Computed values

At the optB86b-vdW level, indium antimonide (In2Sb) (space group C2/m, monoclinic) shows a DOS within ~0.2 eV of E_F of 0.497 states/eV per atom.
At the HISS level, Cd3SeC3 (space group P-6m2, hexagonal) (remark: without LO-TO splitting) shows a maximum zone-center phonon frequency (no LO-TO splitting) of 1543 1/cm.
At the vdW-DF2 level, ordered GaTe0.5Se0.5 (space group P-6m2, hexagonal) (uniaxial strain ε = -2.4% along [11-20]) (remark: without LO-TO splitting) shows a maximum zone-center phonon frequency (no LO-TO splitting) of 261 1/cm.
At the r2SCAN meta-GGA level, cubic antiperovskite Mg3NSb (-1.6% (001) biaxial strain) shows a theoretical smallest direct gap of 1.121 eV. In experiments on Mg3NSb (Pm-3m), the smallest direct gap is 1.3 eV (film, 295 K, optical absorption onset).
At the DFT (PBEsol) level, ZnLuPO (space group R-3m, rhombohedral) shows an elastic stiffness coefficient c13 of 61.20 GPa, an elastic stiffness coefficient c33 of 203.7 GPa, an elastic stiffness coefficient c44 of 58.35 GPa, a Poisson's ratio (Hill) of 0.268, a polycrystalline P-wave velocity of 5.041 km/s and a transverse acoustic velocity v_T in polycrystalline form of 2.837 km/s.
At the r²SCAN0+SOC level, lead platinum tungsten oxide (PbPtWO6) (space group P312, trigonal) shows a theoretical smallest direct gap of 3.961 eV.
According to r²SCAN+D3(BJ), Sc3HF2Br3I3 (space group Cm, monoclinic) has a ΔE_f of -2.22 eV/atom.
At the MEAM (force field) level, fluorite-type platinum dialuminide (uniaxial strain ε = +2.4% along [111]) (remark: without LO-TO splitting) shows a maximum zone-center phonon frequency (no LO-TO splitting) of 391 1/cm.